Calculated properties

1. Bi3Lu3Sr2Ba4O18 (Cm, No. 8): DFT (r2SCAN) ΔH_f -2.67 eV/atom
2. Nb2Cs3S11 (P21/c, No. 14): r2SCAN+rVV10 ΔH_f -1.04 eV/atom
3. permingeatite (Cu3SbSe4): DFT (r2SCAN) ΔH_f -0.24 eV/atom [experiment: formation enthalpy -178.6 kJ/mol (powder, 298 K, EMF)]
4. popovite (Cu5O10As2): r2SCAN+U ΔH_f -1.08 eV/atom
5. SnTi3N2 (P63/mmc, No. 194): DFT (r2SCAN) ΔH_f -1.40 eV/atom
6. Rh4GeSb3 (Pm): DFT (r2SCAN) ΔH_f -0.54 eV/atom
7. Zr2AlSi (Amm2): DFT (r2SCAN) ΔH_f -0.78 eV/atom
8. Al3Ni12Mg (P4/mmm, No. 123): DFT (r2SCAN) ΔH_f -0.33 eV/atom
9. BiSb2Te3 (P-3m1, No. 164): r2SCAN+D4 ΔH_f -0.16 eV/atom
10. Cd9Pd2Sr (I41/amd, No. 141): DFT (r2SCAN) ΔH_f -0.31 eV/atom
11. AuSb4Te7 (P-3m1, No. 164): HSE06+D3 ΔH_f -0.09 eV/atom
12. LaHBr2 (P63/mmc, No. 194): HSE06+D3 ΔH_f -1.81 eV/atom
13. Bi2Au2Ce3Sb (P63/mmc, No. 194): r2SCAN+rVV10 ΔH_f -0.97 eV/atom
14. wulfenite (PbMoO4) (I41/a): DFT (r2SCAN) ΔH_f -1.97 eV/atom [experiment: formation enthalpy -1051.9 kJ/mol (wulfenite, 298.15 K)]
15. L21 InHfAu2: DFT (r2SCAN) ΔH_f -0.44 eV/atom
16. HfAgKTe3 (P21/m, No. 11): DFT (r2SCAN) ΔH_f -0.92 eV/atom